Relaxed structures from a DFT study of Er on Si's site in Si2CN4 (Aea2)

They can include metastable forms and reference structures, such as a clean host or a free molecule. Learned potentials proposed many of the starting structures, and made any amorphous part.

A periodic cell (C12ErN48Si23, charge +2, net moment 1 μB), relaxed in HSE06:
84
Lattice="10.9346 0 0 5.4673 -6.963 -7.2743 5.4673 6.963 -7.2743" pbc="T T T"
C 10.813 -0.201 -14.303
C 16.445 -0.026 -14.308
N 19.351 1.273 -12.366
C 19.325 0.071 -12.087
N 13.275 1.095 -12.109
C 13.629 -0.047 -11.954
N 19.352 -1.097 -11.869
N 13.965 -1.187 -11.77
Si 14.17 4.086 -9.781
Si 7.834 -4.206 -9.721
Si 10.489 -2.78 -9.714
Si 16.927 2.711 -9.706
Si 11.403 2.859 -9.73
Si 13.203 -4.169 -9.648
Si 15.986 -2.904 -9.558
Si 8.652 4.133 -9.613
C 11.002 0.022 -9.477
N 16.597 1.079 -9.462
N 11.152 1.21 -9.466
N 10.861 -1.168 -9.439
C 16.493 -0.112 -9.408
N 16.398 -1.304 -9.307
N 11.667 -3.813 -8.962
N 8.967 -3.142 -8.998
N 12.896 3.306 -8.959
N 15.657 3.658 -8.981
N 7.457 3.122 -8.891
N 10.183 3.763 -8.91
N 17.277 -3.925 -8.831
N 14.44 -3.246 -8.81
N 6.418 -4.281 -7.461
N 13.339 -1.006 -7.367
Si 11.459 -4.178 -7.293
Si 8.759 -2.8 -7.345
Si 13.099 2.941 -7.285
Si 15.868 3.923 -7.302
Er 15.175 -5.002 -7.174
Si 14.048 -2.5 -7.243
C 13.484 0.179 -7.218
Si 7.685 2.761 -7.22
Si 10.367 4.134 -7.24
N 5.426 5.621 -7.153
N 13.618 1.353 -7.053
N 11.281 -5.825 -7.012
C 8.237 -0.036 -6.989
N 8.098 1.15 -6.98
N 10.711 5.773 -7.005
N 8.385 -1.226 -6.94
N 7.453 -3.812 -6.717
N 12.959 -3.699 -6.551
N 10.209 -3.268 -6.545
N 6.148 3.064 -6.48
N 11.611 3.205 -6.478
N 14.349 3.885 -6.531
N 15.451 -2.848 -6.412
N 8.881 3.755 -6.449
Si 7.532 -4.203 -4.958
Si 13.139 -4.096 -4.867
Si 10.371 -2.909 -4.874
Si 4.819 -2.691 -4.786
Si 6.032 2.799 -4.781
Si 11.505 2.752 -4.813
Si 8.804 4.12 -4.761
Si 14.229 4.179 -4.833
N 10.755 -1.277 -4.596
C 10.994 -0.096 -4.629
N 11.239 1.083 -4.61
C 5.442 0.034 -4.369
N 5.68 1.207 -4.406
N 6.055 -3.775 -4.165
N 8.817 -3.288 -4.178
N 5.217 -1.136 -4.249
N 11.596 -3.914 -4.121
N 13.023 3.196 -4.086
N 4.828 3.845 -4.119
N 3.332 -3.156 -4.002
N 7.564 3.154 -4.037
N 10.296 3.666 -3.965
N 8.477 -1.154 -2.347
C 8.365 0.006 -2.158
N 2.84 1.163 -2.234
C 2.798 -0.035 -2.145
N 2.758 -1.224 -2.003
N 8.334 1.214 -1.868

A periodic cell (C12ErN48Si23, charge +1, net moment 2 μB), relaxed in HSE06 with forces of up to 0.15 eV/Å left:
84
Lattice="10.9346 0 0 5.4673 -6.963 -7.2743 5.4673 6.963 -7.2743" pbc="T T T"
C 16.307 0.039 -14.31
N 13.597 -1.212 -11.954
N 19.394 -1.18 -11.876
C 19.159 -0.003 -11.917
N 18.939 1.176 -11.932
C 13.621 -0.023 -11.81
N 13.63 1.168 -11.62
Si 7.607 -4.126 -9.757
Si 15.861 -2.661 -9.764
Si 13.182 -4.14 -9.668
Si 10.418 -2.864 -9.714
Si 11.451 2.788 -9.684
Si 16.974 2.877 -9.729
Si 8.756 4.174 -9.701
Si 14.208 4.154 -9.667
N 15.956 -1.017 -9.464
C 16.338 0.115 -9.48
N 10.723 -1.22 -9.434
C 10.928 -0.036 -9.439
N 11.127 1.148 -9.393
N 16.705 1.251 -9.436
N 17.056 -3.66 -9.164
N 11.648 -3.825 -8.957
N 8.91 -3.281 -8.957
N 14.399 -3.176 -8.904
N 12.972 3.205 -8.948
N 7.513 3.253 -8.933
N 10.249 3.772 -8.943
N 15.723 3.777 -8.934
Er 15.888 -4.907 -7.843
Si 11.454 -4.132 -7.266
Si 8.779 -2.823 -7.314
Si 7.702 2.745 -7.304
Si 13.1 2.855 -7.265
Si 10.372 4.17 -7.279
Si 14.149 -2.711 -7.219
N 8.13 1.11 -7.151
Si 15.891 3.901 -7.249
C 8.155 -0.084 -7.102
N 10.997 -5.733 -6.99
N 7.104 -4.957 -6.964
N 8.173 -1.289 -7.01
N 13.609 -1.142 -7.045
C 13.555 0.053 -7.042
N 13.484 1.244 -6.991
N 5.373 5.594 -6.963
N 10.676 5.816 -7.034
C 16.211 6.737 -7.049
N 12.973 -3.8 -6.542
N 15.591 -3.189 -6.491
N 10.294 -3.069 -6.542
N 6.176 2.987 -6.502
N 11.611 3.25 -6.527
N 8.864 3.75 -6.538
N 14.368 3.775 -6.535
N 7.75 -3.986 -6.43
Si 13.146 -4.132 -4.859
Si 4.94 -2.886 -4.877
Si 10.425 -2.722 -4.856
Si 14.236 4.139 -4.857
Si 8.682 4.155 -4.882
Si 6.028 2.704 -4.795
Si 11.437 2.918 -4.847
Si 7.743 -4.197 -4.682
N 5.37 -1.266 -4.579
N 10.746 -1.088 -4.57
C 10.866 0.109 -4.611
N 10.961 1.304 -4.584
C 5.523 -0.085 -4.531
N 5.69 1.105 -4.415
N 13.004 3.184 -4.17
N 10.223 3.957 -4.168
N 6.168 -3.857 -4.097
N 11.637 -3.707 -4.116
N 3.437 -3.218 -4.072
N 8.915 -3.111 -4.069
N 7.554 3.108 -4.077
N 4.816 3.741 -4.119
C 2.661 0.01 -2.256
N 2.275 1.148 -2.26
N 3.01 -1.136 -2.204
N 8.372 -1.145 -2.134
C 8.328 0.037 -2.09
N 8.373 1.258 -1.946

A periodic cell (C12ErN48Si23, net moment 1 μB), relaxed in HSE06 with forces of up to 0.18 eV/Å left:
84
Lattice="10.9346 0 0 5.4673 -6.963 -7.2743 5.4673 6.963 -7.2743" pbc="T T T"
C 16.354 0.062 -14.359
C 10.944 -0.479 -13.633
N 10.844 0.53 -12.998
N 13.713 -1.153 -11.955
N 19.257 -1.207 -11.937
C 19.086 -0.016 -11.94
N 18.912 1.169 -11.917
C 13.659 0.043 -11.836
N 13.563 1.231 -11.688
Si 7.655 -4.116 -9.756
Si 15.863 -2.738 -9.756
Si 16.99 2.825 -9.756
Si 13.165 -4.12 -9.714
Si 10.419 -2.781 -9.733
Si 11.471 2.862 -9.733
Si 8.747 4.189 -9.718
Si 14.232 4.169 -9.704
N 10.699 -1.131 -9.492
N 16.033 -1.084 -9.456
C 16.4 0.05 -9.497
C 10.911 0.051 -9.495
N 16.765 1.191 -9.485
N 11.115 1.232 -9.447
N 17.103 -3.665 -9.173
N 11.654 -3.728 -8.984
N 8.932 -3.23 -8.99
N 14.386 -3.189 -8.961
N 12.977 3.243 -8.972
N 7.524 3.253 -8.954
N 15.72 3.686 -8.972
N 10.258 3.834 -8.968
Er 5.884 -4.74 -7.329
Si 11.473 -4.089 -7.305
Si 8.743 -2.871 -7.296
Si 14.196 -2.776 -7.288
Si 7.733 2.775 -7.314
Si 13.114 2.843 -7.307
Si 15.903 3.925 -7.31
Si 10.404 4.199 -7.294
N 11.038 -5.712 -7.088
N 8.289 -1.236 -7.098
N 13.706 -1.162 -7.119
C 8.224 -0.042 -7.135
C 13.591 0.026 -7.115
N 8.166 1.162 -7.128
N 13.464 1.22 -7.066
N 5.592 5.541 -7.138
N 10.726 5.837 -7.035
N 12.99 -3.785 -6.559
N 10.305 -3.073 -6.564
N 8.886 3.802 -6.56
N 14.388 3.766 -6.569
N 7.678 -3.899 -6.495
N 15.633 -3.127 -6.493
N 6.194 3.03 -6.529
N 11.63 3.25 -6.543
Si 13.155 -4.134 -4.885
Si 4.932 -2.8 -4.873
Si 10.441 -2.742 -4.882
Si 11.467 2.884 -4.864
Si 14.229 4.138 -4.892
Si 8.728 4.198 -4.894
Si 7.736 -4.102 -4.833
Si 6.032 2.791 -4.818
N 5.282 -1.161 -4.575
N 10.827 -1.116 -4.607
C 10.916 0.08 -4.638
N 10.995 1.277 -4.607
C 5.456 0.017 -4.542
N 5.622 1.207 -4.441
N 13.057 3.104 -4.187
N 4.827 3.838 -4.152
N 10.259 3.918 -4.177
N 6.19 -3.732 -4.125
N 11.648 -3.734 -4.137
N 3.432 -3.193 -4.09
N 8.934 -3.095 -4.102
N 7.556 3.181 -4.123
N 2.947 -1.107 -2.248
C 8.274 0.024 -2.154
N 8.526 -1.148 -2.089
C 2.626 0.036 -2.13
N 8.057 1.204 -2.143
N 2.26 1.184 -1.947

A periodic cell (C12ErN48Si23, charge -1), relaxed in HSE06 with forces of up to 0.21 eV/Å left:
84
Lattice="10.9346 0 0 5.4673 -6.963 -7.2743 5.4673 6.963 -7.2743" pbc="T T T"
C 16.372 0.059 -14.382
C 10.853 -0.372 -13.779
N 10.665 0.65 -13.191
N 19.317 -1.188 -11.891
N 13.853 -1.105 -11.932
C 19.091 -0.009 -11.924
N 18.83 1.159 -11.908
C 13.685 0.081 -11.817
N 13.523 1.259 -11.65
Si 7.725 -4.205 -9.805
Si 13.194 -4.09 -9.697
Si 15.959 -2.873 -9.742
Si 10.411 -2.785 -9.727
Si 16.926 2.748 -9.738
Si 11.461 2.874 -9.749
Si 8.676 4.094 -9.671
Si 14.243 4.184 -9.704
N 10.693 -1.129 -9.505
C 16.468 -0.077 -9.503
C 10.915 0.05 -9.526
N 16.528 1.12 -9.549
N 11.133 1.23 -9.492
N 16.407 -1.27 -9.408
N 17.107 -3.984 -9.228
N 11.676 -3.698 -8.968
N 8.916 -3.23 -8.987
N 12.961 3.279 -8.984
N 15.715 3.684 -8.97
N 10.222 3.791 -8.963
N 14.451 -3.194 -8.917
N 7.498 3.068 -8.946
Si 11.492 -4.084 -7.298
Si 8.728 -2.897 -7.294
Si 14.151 -2.661 -7.28
N 13.473 -1.107 -7.31
Si 7.7 2.73 -7.268
Si 13.143 2.909 -7.315
Si 15.953 4.037 -7.307
Si 10.378 4.191 -7.304
Er 5.689 -4.579 -7.193
C 13.503 0.087 -7.198
N 5.626 5.582 -7.152
N 11.113 -5.724 -7.093
N 8.29 -1.259 -7.078
C 8.241 -0.064 -7.064
N 13.512 1.278 -7.057
N 10.693 5.841 -7.082
N 8.202 1.139 -7.001
N 10.292 -3.109 -6.555
N 11.638 3.278 -6.564
N 8.869 3.8 -6.554
N 14.402 3.829 -6.58
N 7.646 -3.906 -6.497
N 13.002 -3.744 -6.538
N 6.165 2.989 -6.525
N 15.592 -2.807 -6.433
Si 13.122 -4.146 -4.868
Si 10.428 -2.761 -4.872
Si 11.489 2.879 -4.893
Si 8.751 4.222 -4.887
Si 14.25 4.159 -4.906
Si 7.703 -4.086 -4.832
Si 4.859 -2.681 -4.781
Si 6.056 2.812 -4.823
C 10.956 0.055 -4.678
N 11.066 1.247 -4.706
N 10.844 -1.139 -4.608
C 5.447 0.055 -4.363
N 5.799 1.198 -4.411
N 5.1 -1.086 -4.237
N 13.055 3.15 -4.211
N 10.272 3.87 -4.166
N 11.612 -3.769 -4.119
N 6.149 -3.675 -4.142
N 3.388 -3.229 -4.055
N 8.912 -3.081 -4.109
N 7.561 3.252 -4.096
N 4.824 3.806 -4.136
N 2.722 1.126 -2.312
C 2.733 -0.072 -2.238
C 8.296 0.05 -2.172
N 8.089 1.233 -2.16
N 2.742 -1.268 -2.112
N 8.519 -1.127 -2.125

A periodic cell (C12ErN48Si23, net moment 1 μB), relaxed in HSE06 with forces of up to 0.15 eV/Å left:
84
Lattice="10.9346 0 0 5.4673 -6.963 -7.2743 5.4673 6.963 -7.2743" pbc="T T T"
C 16.377 0.063 -14.38
C 10.956 -0.464 -13.7
N 10.806 0.549 -13.083
N 13.842 -1.107 -11.96
N 19.305 -1.175 -11.922
C 19.098 0.008 -11.946
N 18.892 1.187 -11.942
C 13.669 0.076 -11.838
N 13.463 1.25 -11.682
Si 7.722 -4.198 -9.8
Si 16.937 2.739 -9.761
Si 13.194 -4.089 -9.697
Si 15.961 -2.869 -9.743
Si 10.41 -2.769 -9.724
Si 11.45 2.881 -9.748
Si 8.67 4.112 -9.676
Si 14.233 4.187 -9.712
N 10.689 -1.118 -9.497
C 16.467 -0.075 -9.504
C 10.913 0.06 -9.514
N 16.529 1.122 -9.547
N 11.132 1.24 -9.484
N 16.403 -1.266 -9.408
N 17.105 -3.977 -9.209
N 11.673 -3.695 -8.98
N 8.914 -3.219 -8.993
N 7.495 3.075 -8.951
N 12.955 3.288 -8.989
N 15.712 3.667 -8.979
N 10.215 3.805 -8.968
N 14.454 -3.201 -8.919
Si 11.486 -4.081 -7.308
Si 8.723 -2.895 -7.3
Si 14.149 -2.652 -7.288
N 13.477 -1.098 -7.321
Si 7.726 2.734 -7.283
Si 13.121 2.899 -7.323
Si 15.908 3.941 -7.324
Si 10.384 4.201 -7.309
Er 5.692 -4.558 -7.196
C 13.515 0.095 -7.205
N 5.639 5.535 -7.168
N 11.118 -5.72 -7.09
N 8.272 -1.26 -7.069
C 8.214 -0.067 -7.058
N 13.537 1.286 -7.06
N 10.699 5.845 -7.077
N 8.161 1.136 -6.993
N 12.998 -3.735 -6.553
N 10.285 -3.105 -6.566
N 11.63 3.274 -6.561
N 8.876 3.799 -6.557
N 14.388 3.827 -6.581
N 7.636 -3.908 -6.512
N 6.189 3.049 -6.514
N 15.591 -2.812 -6.445
Si 13.127 -4.119 -4.882
Si 10.422 -2.763 -4.884
Si 11.49 2.868 -4.891
Si 8.761 4.215 -4.889
Si 14.237 4.167 -4.897
Si 7.69 -4.073 -4.845
Si 4.859 -2.675 -4.794
Si 6.056 2.829 -4.801
C 10.954 0.047 -4.677
N 11.064 1.24 -4.701
N 10.839 -1.146 -4.605
N 5.766 1.216 -4.455
C 5.441 0.065 -4.393
N 5.121 -1.081 -4.256
N 13.058 3.147 -4.21
N 10.274 3.863 -4.166
N 11.612 -3.771 -4.134
N 6.138 -3.679 -4.146
N 3.385 -3.201 -4.06
N 8.908 -3.09 -4.11
N 7.564 3.258 -4.096
N 4.824 3.833 -4.142
N 2.717 1.137 -2.292
C 2.728 -0.06 -2.224
C 8.307 0.05 -2.17
N 8.089 1.23 -2.163
N 2.727 -1.256 -2.094
N 8.557 -1.123 -2.103

A periodic cell (C12ErN48Si23, charge +1), relaxed in HSE06 with forces of up to 0.11 eV/Å left:
84
Lattice="10.9346 0 0 5.4673 -6.963 -7.2743 5.4673 6.963 -7.2743" pbc="T T T"
C 16.319 0.03 -14.307
N 13.582 -1.22 -11.961
N 19.372 -1.197 -11.87
C 19.149 -0.015 -11.916
N 18.934 1.165 -11.933
C 13.643 -0.036 -11.793
N 13.703 1.152 -11.582
Si 15.85 -2.608 -9.789
Si 7.6 -4.099 -9.745
Si 13.19 -4.144 -9.673
Si 10.442 -2.854 -9.732
Si 11.45 2.806 -9.671
Si 16.979 2.892 -9.725
Si 8.757 4.206 -9.709
Si 14.208 4.15 -9.642
N 15.848 -0.951 -9.54
C 16.302 0.154 -9.505
N 10.732 -1.208 -9.444
C 10.92 -0.019 -9.441
N 11.098 1.167 -9.385
N 16.736 1.263 -9.413
N 17.093 -3.514 -9.172
N 11.66 -3.814 -8.96
N 8.936 -3.282 -8.983
N 14.416 -3.186 -8.918
N 12.975 3.191 -8.93
N 7.517 3.286 -8.936
N 10.252 3.811 -8.944
N 15.725 3.774 -8.92
Er 15.979 -4.93 -7.965
Si 8.783 -2.805 -7.355
Si 11.456 -4.135 -7.273
Si 7.704 2.752 -7.315
Si 13.101 2.825 -7.253
Si 10.377 4.168 -7.269
Si 14.183 -2.76 -7.221
N 8.139 1.114 -7.182
Si 15.892 3.892 -7.236
C 16.334 6.698 -7.235
C 8.157 -0.079 -7.126
N 11.014 -5.743 -7.017
N 8.168 -1.285 -7.027
N 13.723 -1.166 -7.024
C 13.601 0.023 -7.029
N 13.467 1.211 -6.982
N 5.396 5.58 -6.964
N 10.678 5.809 -7
N 6.878 -4.78 -6.711
N 12.962 -3.791 -6.537
N 15.61 -3.286 -6.494
N 10.262 -3.111 -6.537
N 6.181 2.971 -6.505
N 11.606 3.226 -6.522
N 8.863 3.747 -6.543
N 14.368 3.754 -6.529
N 7.756 -3.98 -6.4
Si 13.15 -4.138 -4.859
Si 4.951 -2.924 -4.889
Si 10.414 -2.737 -4.853
Si 8.678 4.149 -4.889
Si 14.236 4.124 -4.854
Si 6.033 2.685 -4.8
Si 11.436 2.904 -4.838
Si 7.766 -4.231 -4.641
N 5.363 -1.283 -4.648
N 10.736 -1.091 -4.626
C 5.518 -0.104 -4.567
C 10.853 0.104 -4.611
N 10.944 1.3 -4.528
N 5.684 1.085 -4.425
N 13.018 3.138 -4.173
N 10.223 3.962 -4.183
N 6.195 -3.839 -4.072
N 11.642 -3.703 -4.114
N 3.445 -3.221 -4.071
N 7.557 3.096 -4.083
N 4.828 3.738 -4.131
N 8.926 -3.117 -4.035
N 2.973 -1.086 -2.254
C 2.58 0.044 -2.207
N 8.358 -1.156 -2.104
C 8.315 0.028 -2.085
N 2.137 1.17 -2.104
N 8.362 1.249 -1.967

A periodic cell (C12ErN48Si23, charge +3), relaxed in DD-RSH-CAM:
84
Lattice="10.9346 0 0 5.4673 -6.963 -7.2743 5.4673 6.963 -7.2743" pbc="T T T"
C 16.417 -0.027 -14.329
N 19.313 1.249 -12.353
N 13.32 1.108 -12.178
C 19.316 0.048 -12.091
C 13.643 -0.041 -12.015
N 19.381 -1.114 -11.91
N 13.946 -1.179 -11.843
Si 7.867 -4.172 -9.703
Si 10.532 -2.777 -9.732
Si 16.938 2.722 -9.696
Si 11.407 2.853 -9.716
Si 14.173 4.084 -9.749
Si 13.204 -4.184 -9.642
Si 15.94 -2.867 -9.561
Si 8.668 4.137 -9.612
N 10.872 -1.162 -9.481
C 11.018 0.021 -9.514
N 16.665 1.072 -9.492
N 11.169 1.2 -9.508
C 16.498 -0.099 -9.419
N 16.342 -1.28 -9.304
N 9.021 -3.143 -8.994
N 15.652 3.625 -8.962
N 11.689 -3.798 -8.945
N 7.457 3.161 -8.877
N 12.893 3.304 -8.945
N 10.185 3.746 -8.898
N 17.322 -3.801 -8.757
N 14.445 -3.281 -8.786
N 6.435 -4.066 -7.434
Si 8.842 -2.741 -7.371
Si 11.461 -4.193 -7.288
N 13.372 -1.035 -7.334
Si 13.086 2.926 -7.274
Si 15.865 3.891 -7.288
Si 14.044 -2.529 -7.226
C 13.458 0.151 -7.207
Si 7.689 2.769 -7.221
Si 10.373 4.135 -7.232
N 16.315 5.598 -7.16
Er 15.1 -5.052 -7.141
N 13.524 1.321 -7.068
C 5.387 6.737 -7.101
N 11.244 -5.831 -7.041
N 8.348 -1.229 -6.95
C 8.208 -0.037 -7.013
N 8.064 1.133 -7.027
N 10.683 5.78 -7.025
N 7.446 -3.783 -6.755
N 12.96 -3.73 -6.535
N 10.214 -3.274 -6.526
N 6.165 3.066 -6.468
N 11.621 3.235 -6.45
N 14.36 3.814 -6.507
N 15.439 -2.919 -6.401
N 8.898 3.728 -6.438
Si 7.556 -4.212 -4.886
Si 10.379 -2.885 -4.857
Si 13.134 -4.11 -4.845
Si 4.815 -2.709 -4.782
Si 6.042 2.778 -4.777
Si 11.502 2.761 -4.797
Si 8.795 4.113 -4.764
Si 14.237 4.157 -4.827
N 10.734 -1.248 -4.621
C 10.978 -0.075 -4.635
N 11.222 1.097 -4.604
C 5.455 0.019 -4.41
N 5.724 1.18 -4.419
N 5.202 -1.139 -4.327
N 6.077 -3.762 -4.153
N 8.829 -3.281 -4.153
N 11.601 -3.878 -4.101
N 4.828 3.804 -4.112
N 3.348 -3.188 -3.99
N 7.561 3.167 -4.021
N 13.012 3.216 -4.049
N 10.286 3.673 -3.95
N 8.487 -1.158 -2.315
N 2.708 1.183 -2.157
N 2.827 -1.196 -2.069
C 2.773 -0.014 -2.142
C 8.362 -0.006 -2.147
N 8.324 1.2 -1.867

A periodic cell (C12ErN48Si23, charge +2, net moment 1 μB), relaxed in DD-RSH-CAM:
84
Lattice="10.9346 0 0 5.4673 -6.963 -7.2743 5.4673 6.963 -7.2743" pbc="T T T"
C 16.417 -0.017 -14.338
N 19.318 1.247 -12.352
C 19.32 0.046 -12.103
N 13.303 1.123 -12.105
C 13.632 -0.023 -11.975
N 19.381 -1.119 -11.926
N 13.943 -1.166 -11.821
Si 14.173 4.084 -9.756
Si 7.826 -4.197 -9.705
Si 10.495 -2.79 -9.714
Si 16.94 2.726 -9.7
Si 11.411 2.848 -9.724
Si 13.208 -4.167 -9.637
Si 8.668 4.127 -9.609
Si 15.977 -2.876 -9.546
N 10.836 -1.165 -9.498
C 11 0.016 -9.517
N 16.656 1.085 -9.492
N 11.168 1.194 -9.5
C 16.486 -0.088 -9.422
N 16.325 -1.264 -9.311
N 8.993 -3.176 -8.981
N 15.653 3.628 -8.963
N 11.686 -3.787 -8.942
N 7.454 3.159 -8.872
N 12.896 3.3 -8.946
N 10.187 3.737 -8.896
N 17.294 -3.853 -8.81
N 14.451 -3.268 -8.789
N 6.438 -4.229 -7.448
Si 11.454 -4.175 -7.284
Si 8.781 -2.788 -7.343
N 13.36 -1.039 -7.344
Si 13.079 2.923 -7.276
Si 15.863 3.877 -7.286
Er 15.186 -5.021 -7.171
Si 14.046 -2.532 -7.225
C 13.444 0.145 -7.214
Si 7.694 2.769 -7.213
Si 10.369 4.142 -7.235
N 13.509 1.315 -7.07
N 5.38 5.574 -7.139
N 11.235 -5.82 -7.045
N 8.441 -1.195 -7.015
C 8.265 -0.017 -7.037
N 8.098 1.157 -7.01
N 10.695 5.787 -7.04
C 5.335 6.708 -7.032
N 7.466 -3.766 -6.7
N 12.956 -3.723 -6.536
N 10.217 -3.257 -6.527
N 6.164 3.059 -6.463
N 11.615 3.24 -6.456
N 14.358 3.8 -6.509
N 15.431 -2.894 -6.389
N 8.893 3.751 -6.436
Si 7.553 -4.177 -4.946
Si 13.142 -4.109 -4.854
Si 10.379 -2.879 -4.862
Si 4.82 -2.707 -4.778
Si 6.048 2.783 -4.768
Si 11.496 2.775 -4.798
Si 8.799 4.138 -4.756
Si 14.234 4.149 -4.828
N 10.746 -1.241 -4.609
C 10.976 -0.066 -4.636
N 11.208 1.108 -4.617
C 5.458 0.025 -4.395
N 5.746 1.181 -4.407
N 5.186 -1.129 -4.306
N 8.833 -3.268 -4.155
N 11.609 -3.871 -4.104
N 6.079 -3.754 -4.149
N 13.01 3.21 -4.064
N 4.821 3.796 -4.105
N 3.351 -3.194 -3.987
N 7.566 3.18 -4.019
N 10.29 3.69 -3.951
N 8.487 -1.155 -2.306
C 2.788 -0.034 -2.165
N 2.753 1.157 -2.234
C 8.365 0.001 -2.148
N 2.816 -1.217 -2.049
N 8.329 1.208 -1.88

A periodic cell (C12ErN48Si23, charge +1, net moment 2 μB), relaxed in DD-RSH-CAM with forces of up to 0.20 eV/Å left:
84
Lattice="10.9346 0 0 5.4673 -6.963 -7.2743 5.4673 6.963 -7.2743" pbc="T T T"
C 16.326 0.034 -14.334
C 19.166 0.002 -11.968
N 18.97 1.179 -11.982
N 13.705 -1.192 -11.911
N 19.382 -1.17 -11.944
C 13.62 -0.01 -11.823
N 13.522 1.175 -11.692
Si 7.638 -4.138 -9.751
Si 15.888 -2.728 -9.755
Si 13.177 -4.128 -9.656
Si 10.416 -2.83 -9.707
Si 11.433 2.821 -9.68
Si 16.962 2.834 -9.72
Si 8.722 4.154 -9.678
Si 14.207 4.153 -9.659
N 10.724 -1.184 -9.466
N 16.106 -1.098 -9.477
C 10.923 -0.006 -9.479
C 16.392 0.054 -9.502
N 11.12 1.171 -9.451
N 16.673 1.209 -9.475
N 17.055 -3.767 -9.17
N 11.654 -3.779 -8.942
N 8.909 -3.243 -8.946
N 14.414 -3.192 -8.886
N 7.492 3.213 -8.913
N 12.944 3.249 -8.935
N 15.702 3.717 -8.924
N 10.218 3.768 -8.919
Er 15.855 -4.908 -7.782
Si 11.463 -4.133 -7.264
Si 8.793 -2.807 -7.302
Si 7.69 2.751 -7.274
Si 13.074 2.865 -7.266
Si 10.357 4.178 -7.262
Si 14.14 -2.691 -7.216
Si 15.869 3.867 -7.247
N 13.633 -1.117 -7.103
C 8.182 -0.064 -7.07
C 13.527 0.066 -7.094
N 8.093 1.119 -7.105
N 13.401 1.242 -7.05
C 16.208 6.699 -7.054
N 11.068 -5.754 -7.04
N 7.091 -4.894 -6.96
N 8.264 -1.256 -6.988
N 5.325 5.562 -6.999
N 10.649 5.826 -7.041
N 12.964 -3.766 -6.526
N 15.566 -3.158 -6.462
N 10.286 -3.117 -6.522
N 6.172 3.013 -6.478
N 11.602 3.271 -6.507
N 14.361 3.73 -6.516
N 8.855 3.755 -6.517
N 7.726 -3.924 -6.421
Si 13.147 -4.133 -4.853
Si 4.91 -2.847 -4.852
Si 14.227 4.141 -4.853
Si 8.692 4.155 -4.861
Si 10.425 -2.75 -4.844
Si 6.022 2.728 -4.778
Si 11.449 2.889 -4.838
Si 7.715 -4.166 -4.684
N 5.264 -1.212 -4.56
N 10.74 -1.114 -4.591
C 10.906 0.069 -4.634
N 11.058 1.25 -4.619
C 5.485 -0.05 -4.525
N 5.719 1.121 -4.428
N 6.164 -3.778 -4.076
N 11.64 -3.726 -4.1
N 8.919 -3.136 -4.051
N 7.535 3.149 -4.055
N 12.998 3.21 -4.15
N 4.799 3.745 -4.102
N 10.212 3.876 -4.144
N 3.426 -3.232 -4.044
C 2.709 -0.002 -2.257
N 2.469 1.165 -2.281
N 2.926 -1.174 -2.186
N 8.44 -1.13 -2.155
C 8.339 0.041 -2.107
N 8.337 1.255 -1.958

A periodic cell (C12ErN48Si23, net moment 1 μB), relaxed in DD-RSH-CAM with forces of up to 0.12 eV/Å left:
84
Lattice="10.9346 0 0 5.4673 -6.963 -7.2743 5.4673 6.963 -7.2743" pbc="T T T"
C 16.373 0.049 -14.372
C 10.911 -0.487 -13.695
N 10.852 0.526 -13.075
N 19.311 -1.18 -11.995
N 13.774 -1.138 -11.956
C 19.119 0.001 -11.973
C 13.655 0.049 -11.875
N 18.935 1.176 -11.937
N 13.5 1.227 -11.773
Si 7.683 -4.105 -9.756
Si 15.871 -2.769 -9.752
Si 13.173 -4.13 -9.699
Si 10.434 -2.78 -9.723
Si 16.978 2.796 -9.738
Si 11.456 2.864 -9.728
Si 8.722 4.181 -9.684
Si 14.225 4.157 -9.691
N 10.746 -1.132 -9.524
N 16.044 -1.108 -9.512
C 10.93 0.047 -9.528
C 16.405 0.02 -9.528
N 11.11 1.226 -9.491
N 16.763 1.155 -9.5
N 17.128 -3.675 -9.175
N 11.668 -3.727 -8.963
N 8.948 -3.218 -8.974
N 12.952 3.26 -8.959
N 15.695 3.632 -8.956
N 14.413 -3.234 -8.924
N 7.501 3.238 -8.929
N 10.234 3.811 -8.949
Er 5.845 -4.623 -7.286
Si 11.482 -4.104 -7.29
Si 8.767 -2.847 -7.285
Si 14.171 -2.752 -7.273
Si 7.724 2.777 -7.291
Si 13.093 2.843 -7.303
Si 15.881 3.874 -7.301
Si 10.391 4.196 -7.285
N 13.647 -1.149 -7.199
C 13.539 0.031 -7.165
N 5.507 5.526 -7.17
N 11.098 -5.74 -7.096
N 8.394 -1.198 -7.112
C 8.266 -0.019 -7.129
N 8.148 1.171 -7.104
N 13.417 1.215 -7.097
N 10.708 5.836 -7.06
N 7.664 -3.813 -6.475
N 12.982 -3.765 -6.532
N 10.304 -3.119 -6.538
N 6.198 3.053 -6.505
N 11.623 3.262 -6.53
N 14.378 3.729 -6.548
N 8.881 3.802 -6.542
N 15.595 -3.034 -6.446
Si 13.154 -4.127 -4.866
Si 10.44 -2.763 -4.864
Si 11.473 2.869 -4.86
Si 14.229 4.144 -4.885
Si 8.73 4.199 -4.88
Si 7.721 -4.078 -4.828
Si 4.904 -2.756 -4.826
Si 6.036 2.802 -4.806
C 10.942 0.054 -4.652
N 10.796 -1.129 -4.614
N 11.084 1.238 -4.638
N 5.236 -1.131 -4.473
C 5.454 0.033 -4.5
N 5.667 1.208 -4.46
N 13.043 3.149 -4.175
N 10.243 3.857 -4.158
N 6.176 -3.706 -4.114
N 11.65 -3.742 -4.111
N 3.419 -3.196 -4.052
N 8.941 -3.125 -4.078
N 7.544 3.216 -4.095
N 4.815 3.82 -4.134
N 2.913 -1.124 -2.211
C 8.283 0.011 -2.18
N 8.053 1.18 -2.197
N 8.547 -1.152 -2.096
C 2.652 0.034 -2.149
N 2.349 1.194 -2.017
